DFT results

| crystal | space group | system | method | remark | result | measured |
|---|---|---|---|---|---|---|
| ordered In₁.₅Ga₀.₅O₃ | Ia3̄ | - | TASK | - | computed difference between the minimum direct gap and the fundamental gap with the TASK functional 0.07 eV | - |
| cerussite (PbCO3) | Pnma | - | HSE06 | - | volume per atom 13.8 A^3/atom | volume = 13.54 Å³/atom (diffraction) |
| CsHoK₂O₈P₂ | P3̄m1 | - | r²SCAN | without LO-TO splitting | highest optical phonon frequency at Γ 1163 cm⁻¹ | - |
| InN₄PZn₂ | Pmn2₁ | - | r²SCAN | - | largest eigenvalue of κ_lat (r2SCAN, phonon BTE, T = 300 K) 31.46 W/m·K; κL(isotopically pure)/κL(natural) − 1 (r2SCAN, 300 K) 2.68 % | - |
| HfLiNO | I4₁md | - | DD-RSH-CAM with spin-orbit coupling | - | computed difference between the lowest direct and fundamental band gaps (E_dir − Eg) in DD-RSH-CAM 0.44 eV | - |
| Ca₄O₂₀Si₄SnTi₃ | P1̄ | - | r²SCAN | - | G 70 GPa; elastic modulus (E) 178 GPa | - |
| Mg2HgTe3 | Imm2 | - | HSEsol | - | computed smallest direct gap 2.02 eV; computed band gap including spin-orbit coupling 1.74 eV; density 5.25 g/cm³; formation energy with respect to competing phases 10 meV per atom | - |
| Zr4SiC3 | P63/mmc | - | r²SCAN | - | minimum over directions of the r2SCAN phonon-limited resistivity ρ at 300 K 28.11 micro-ohm cm | - |
| MAX-phase AlCCr₂ | - | - | r2SCAN, Reuss's bound at 300 K | - | r2SCAN-calculated K_Reuss at 300 K 152.7 GPa | bulk modulus = 165 GPa (MAX phase) |
| kesterite-type Cu₂GeTe₄Zn | - | - | r²SCAN | - | density 5.92 g/cm³; formation energy with respect to competing phases 9 meV per atom; cohesive energy (E_coh) 3.01 eV atom⁻¹; Fermi-level density of states 0.01 per eV per atom | Cu2GeTe4Zn (stannite, I-42m): density = 6.067 g/cm³ (300 K, X-ray) |
| chalcopyrite P₂SnZn | I4̄2d | - | an optimally tuned hybrid (PBE-based) | - | tuned percentage of short-range HF exchange 21.4 %; Wannier spread Ω of the orbital used for tuning 3.15 Å² | - |
| Al₂MgN₄Si | I4̄2m | - | r²SCAN | - | static k value 8.1 | - |
| ordered Ga₀.₅Al₀.₅Te | P6̄m2 | - | HSE06 | - | volume per atom 33.6 A^3/atom | - |
| AlCdSbTe | Pmn2₁ | - | r²SCAN | - | volume per atom 32.0 A^3/atom | - |
| La5As4Br | I4/m | - | isotropic Eliashberg theory in r2SCAN | - | isotropic Migdal–Eliashberg critical temperature 0.0 K | - |
| O₂SrZn | Pnma | - | Boltzmann equation in r2SCAN | - | Wigner coherence term as a fraction of the total lattice thermal conductivity at 300 K (r2SCAN, Boltzmann transport) 6.00 %; lattice thermal conductivity anisotropy ratio κ_max/κ_min at 300 K (BTE, r2SCAN) 1.67; 300 K lattice thermal conductivity (LTC) in the lowest-κ direction from r2SCAN Boltzmann transport calculations 3.89 W/m·K; mean relative phonon linewidth at 300 K (BTE, r2SCAN) 2.70 %; orientation-averaged phonon thermal conductivity at 300 K from r²SCAN Boltzmann transport calculations 5.21 W/m·K; isotropically averaged lattice contribution to the thermal conductivity for a crystallite size of 20 nm at 300 K (DFT, r2SCAN) 2.69 W/m·K | - |
| ScSe₃Y | Cmcm | - | r²SCAN | - | r2SCAN high-frequency relative permittivity 8.95 | - |
| B27 BHf | - | - | r2SCAN, from the optical spectrum | - | free-carrier plasma energy 4.85 eV | - |
| rutile F₂Fe | - | temperature: 300 | HSE06 | - | proportion of heat-carrying phonon scattering due to 4-phonon interactions at 300 K (Peierls-Boltzmann equation, HSE06 hybrid functional) 11.5 %; phonon mean free path at which the normalized cumulative κL reaches 0.5 (BTE with HSE06, T = 300 K) 14.1 nm | - |
| GaSiP | R3m | - | r²SCAN | - | r2SCAN phonon thermal conductivity in the a direction at 300 K from Boltzmann transport theory 61.96 W/m·K; lattice thermal conductivity along the b axis at 300 K (BTE, r2SCAN) 61.96 W/m·K; c-axis lattice thermal conductivity at 300 K from the Boltzmann transport equation with r2SCAN 42.38 W/m·K; cutoff MFP giving half of the total lattice thermal conductivity at 300 K by the BTE with the r2SCAN meta-GGA 519.7 nm; average LTC at 300 K excluding isotope scattering, from r2SCAN Boltzmann transport calculations 57.95 W/m·K; four-phonon contribution to the total scattering rate of heat-carrying phonons at 300 K (BTE, r2SCAN) 6.8 % | - |
| Ge₂O₇Sr₃ | I4/mmm | temperature: 300, mass of: Ge, mass: 47.9 | Boltzmann equation in r2SCAN, with Ge's mass set to 47.9 | - | relative coherence contribution to the lattice thermal conductivity at 300 K (BTE, r2SCAN, one element's mass changed) 6.59 %; four-phonon contribution to the total scattering rate of heat-carrying phonons at 300 K with one element's mass modified (BTE, r2SCAN) 6.0 %; phonon MFP at 50% κL accumulation at 300 K from the r2SCAN BTE with the atomic mass of one element modified 30.2 nm; lattice thermal conductivity along the a axis at 300 K from the Boltzmann transport equation in r2SCAN with the atomic mass of one element changed 9.64 W/m·K; b-axis lattice thermal conductivity at 300 K (BTE, r2SCAN) with the atomic mass of one element changed 9.64 W/m·K; κph ∥ c (300 K, phonon BTE, DFT-r2SCAN, modified mass for one element) 5.39 W/m·K | - |
| ordered Cd₀.₈Zn₀.₂Te | I4̄ | temperature: 300 | Boltzmann equation in r2SCAN | - | directionally averaged lattice contribution to the thermal conductivity at 300 K (DFT, r2SCAN) 4.51 W/m·K; 300 K lattice thermal conductivity (LTC) in the lowest-κ direction from r2SCAN Boltzmann transport calculations 4.22 W/m·K; lattice thermal conductivity anisotropy ratio κ_max/κ_min at 300 K (BTE, r2SCAN) 1.10; mean relative phonon linewidth at 300 K (BTE, r2SCAN) 1.96 %; Wigner coherence term as a fraction of the total lattice thermal conductivity at 300 K (r2SCAN, Boltzmann transport) 2.54 % | - |
| spinel CoFe₂O₄ | Fd3̄m | - | r²SCAN | - | largest site-resolved magnetic moment 3.86 μB; magnetization 1.08 T; energetic preference for ferromagnetism over the lowest-lying alternative ordering -145 meV per magnetic atom | saturation magnetisation = 0.53 T (spinel, saturation) |
| BiGa₂S₄ | P4/nnc | - | Boltzmann equation in r2SCAN+rVV10 | - | Wigner coherence term as a fraction of the total lattice thermal conductivity at 300 K (r2SCAN, Boltzmann transport) 4.39 %; lattice thermal conductivity anisotropy ratio κ_max/κ_min at 300 K (BTE, r2SCAN) 2.17; 300 K lattice thermal conductivity (LTC) in the lowest-κ direction from r2SCAN Boltzmann transport calculations 3.47 W/m·K; mean relative phonon linewidth at 300 K (BTE, r2SCAN) 1.61 %; orientation-averaged phonon thermal conductivity at 300 K from r²SCAN Boltzmann transport calculations 4.82 W/m·K; average κ_lat (r2SCAN+vdW, 300 K, grain size 20 nm) 1.51 W/m·K | - |
| SSe₂Zr₂ | C2/m | - | r2SCAN+rVV10 | - | total magnetic moment per atom 0.00 μB/atom | - |
| LuZrN2 | R-3m | - | Eliashberg theory (on r2SCAN's linear response, with PBEsol's spin-orbit correction) | - | r2SCAN superconducting coherence length in the clean limit, including any spin-orbit correction 321 nm; λ × mean-squared phonon energy from r2SCAN (SOC correction included, if any) 965 meV²; α²F-weighted log-average phonon energy from r2SCAN, including any correction for SOC 35.3 meV | - |
| MgIn2S4 | Fd-3m | - | MPB, on r2SCAN+rVV10 with the gap of HSE06 | - | minimum pitch between two waveguides at 1550 nm 1770 nm | - |
| Fe₃Ni₁₃ | P4/mmm | - | r²SCAN | - | density 9.01 g/cm³; formation energy with respect to competing phases 5 meV per atom; cohesive energy (E_coh) 4.73 eV atom⁻¹; Fermi-level density of states 0.74 per eV per atom | - |
| GeSe₂Y₃ | Immm | - | linear response in r2SCAN | - | λep (r2SCAN) 0.23 | - |
| Sr3(BO3)P | P63/mmc | - | Boltzmann equation in r2SCAN | - | relative coherence contribution to the lattice thermal conductivity at 300 K (r2SCAN) 5.88 %; lattice thermal conductivity anisotropy ratio κ_max/κ_min at 300 K (BTE, r2SCAN) 1.04; 300 K lattice thermal conductivity (LTC) in the lowest-κ direction from r2SCAN Boltzmann transport calculations 2.93 W/m·K; average frequency-normalised phonon broadening at 300 K at the r2SCAN level 2.3 %; orientation-averaged phonon thermal conductivity at 300 K from r²SCAN Boltzmann transport calculations 3.01 W/m·K | - |
| B2 W₀.₅Mo₀.₅ | - | - | the Boltzmann equation for a metal (on r2SCAN's electron-phonon coupling, with PBEsol's spin-orbit correction) | - | electron mean free path λ (300 K) 13.8 nm; ρph(300 K) 7.01 micro-ohm cm; r2SCAN square-wire resistivity ρ (w = 8 nm, T = 300 K, any SOC correction included) 17.7 micro-ohm cm; electron transport relaxation time τtr at 300 K (Drude model, r2SCAN, incl. any SOC correction) 14.6 fs; resistivity anisotropy ρ_max/ρ_min (r2SCAN, with any spin-orbit correction) 1.00; ρph(300 K) along the best-conducting direction (r2SCAN, SOC-corrected where applicable) 7.01 micro-ohm cm | - |
| RhSnTa | F4̄3m | - | AMSET without the carriers' screening of phonons (r2SCAN's bands fitted to HSE06's, with spin-orbit coupling) | - | AMSET hole drift mobility at T = 600 K 15 cm2/V·s; maximum p-type power factor at 600 K from AMSET 69.8 μW/(cm K²); p-type Seebeck coefficient S (10¹⁹ cm⁻³, 600 K, AMSET) 552 uV/K; dimensionless figure of merit at 600 K, optimized over hole concentration, for an assumed phonon thermal conductivity 1.42; hole mobility μh at 600 K along the second-highest-mobility axis (AMSET) 15 cm2/V·s; intrinsic hole–polar-phonon scattering rate at 600 K 72.3 per ps | - |